First-principles data

LaCoO3 (space group C2/c) by HSE06 -> Young's modulus calculated with HSE06 171 GPa, modulus of rigidity from HSE06 64 GPa, K_HSE06 185 GPa, specific Young's modulus 23.7 GPa cm³/g; vs observed: LaCoO3 (R-3c): Young's modulus 83 GPa (ceramic), bulk modulus 150 GPa (high-pressure synchrotron X-ray powder diffraction)